BeZnI₃Br in No. 1 / r2SCAN+D3(BJ) / formation energy from the elements -0.96 eV/atom
AuTaF6 in P42/mcm / evGW0@PBEsol / calculated lowest direct bandgap 4.910 eV
Lu₂Co₂Al intermetallic in No. 71 / PBEsol+DMFT / largest long-lived d-shell local moment in the paramagnetic state 0.153 μ_B / maximum equal-time d-shell moment 1.420 μ_B / quasi-particle mass in units of the bare band mass 1.258
AlB₄N₅ in No. 160, (0001) plane strained biaxially by +0.5% / r2SCAN / average volume per atom 6.8 Å³ per atom
TaPd in P4/nmm, +3% biaxial strain in the (001) plane / PBEsol / wavenumber of the lowest-lying optical phonon at the Brillouin zone centre (negative if imaginary) 125.9 1/cm
yttrium gallium scandium nitride YGa₄ScN₆ in No. 156 / HSE06 (remark: doubtful: it includes the strain energy of another functional's geometry) / formation energy from the elements -0.82 eV/atom
sodium silver zirconium selenide NaAg₃ZrSe₄ in No. 215 / PET-OMAD-S (machine-learned potential) (remark: without LO-TO splitting) / highest-frequency Γ mode without LO–TO splitting 272 1/cm
NbAsP in No. 129 / r2SCAN / formation energy from the elements -0.58 eV/atom
K4OBrI in I4mm / PBEsol (remark: without LO-TO splitting) / highest-frequency Γ mode without LO–TO splitting 282 1/cm
SbP in No. 164 / HSE06+D3(BJ) / near-Fermi-level density of states (DOS, window half-width ≈ 0.4 eV) 0.136 states/eV per atom
Ca₂PdAu intermetallic in No. 225, (110) plane strained biaxially by -0.5% / SOGGA / wavenumber of the lowest-lying optical phonon at the Brillouin zone centre (negative if imaginary) 57.36 1/cm
LaCoAl₅ intermetallic in No. 123 / PBEsol / elastic modulus C33 196.2 GPa / elastic modulus C44 60.59 GPa / Poisson's ratio (Hill) 0.203 / speed of sound (longitudinal, polycrystalline) 6.427 km s⁻¹ / polycrystalline transverse sound velocity 3.925 km s⁻¹ / θD from elastic constants 491.0 K
2H-ZnS, [112̄0] axis strained uniaxially by -0.8% / optB88-vdW / average volume per atom 20.4 Å³ per atom [measured: unstrained ZnS (P63mc): volume = 19.81 Å³/atom (diffraction)]
Pb₃STeSe in No. 12 / TASK (remark: doubtful) / conduction-band effective mass 0.20 m₀
Ag₂CoSn intermetallic in No. 194, using the Mg₂CoSn cell parameters / PBEsol+DMFT / calculated Eg 0.00 eV
cobalt ruthenium silicide Co₂RuSi₂ in No. 69 / HSE06 / average volume per atom 11.9 Å³ per atom
Ca₆Ni₃PdRh₂ intermetallic in No. 71 / LDA / near-Fermi-level density of states (DOS, window half-width ≈ 0.4 eV) 0.476 states/eV per atom / E_mix (ref. Ca₂NiPd and Ca₂NiRh, both Fm3̄m) 3.095 meV atom⁻¹
Ba₂Al₃Sn intermetallic in No. 25, using the Ba₂Ga₃Sn cell parameters / vdW-DF-C09 / calculated Eg 0.00 eV
ordered Mg₀.₇₅Zn₀.₂₅O in No. 221, under an applied pressure of 15 GPa / HSEsol / calculated lowest direct bandgap 5.945 eV
hafnium molybdenum vanadium nitride Hf₂MoVN₂ in No. 6 / SevenNet-l3i5 (machine-learned potential) (remark: without LO-TO splitting) / highest-frequency Γ mode without LO–TO splitting 522 1/cm
europium iridium germanide EuIr₂Ge₂ in No. 69 / PBEsol / calculated Eg 0.00 eV
RuNiCu2Al4 in Pmmm / SevenNet-l3i5 (machine-learned potential) / average volume per atom 13.1 Å³ per atom
MgMn₂Se₂Te in No. 44 / PBEsol (remark: not the ground state) / formation energy from the elements -0.40 eV/atom
RbInPH in P63mc / PBEsol / conduction-band effective mass 0.12 m₀
Zn₂SiO₄ in No. 121, under an applied pressure of 3 GPa / PBEsol (remark: without LO-TO splitting) / highest-frequency Γ mode without LO–TO splitting 910 1/cm
BaAgI₅Br in No. 1 / HSE12s / calculated Eg 0.00 eV
lead mercury sulfide PbHg₃S₄ in No. 121 / PBEsol / average volume per atom 27.4 Å³ per atom
Cd2MnO3 in P63mc / PBEsol (remark: not the ground state) / elastic modulus C13 90.48 GPa / elastic modulus C33 148.7 GPa / elastic modulus C44 14.47 GPa / Poisson's ratio (Hill) 0.423 / speed of sound (longitudinal, polycrystalline) 4.622 km s⁻¹ / polycrystalline transverse sound velocity 1.688 km s⁻¹
CoNi₃In₄ intermetallic in No. 229 / MACE-MPA-0 (machine-learned potential) / wavenumber of the lowest-lying optical phonon at the Brillouin zone centre (negative if imaginary) 59.37 1/cm
ZnNiGaAl intermetallic in No. 99 / PBEsol (remark: without LO-TO splitting) / highest-frequency Γ mode without LO–TO splitting 359 1/cm
Pb₃CdSe₂Te₂ in No. 160 / r2SCAN / conduction-band effective mass 0.21 m₀
ordered Sc₀.₅Ga₀.₅N in No. 31, using the ScInN₂ cell parameters / HSEsol / calculated Eg 2.87 eV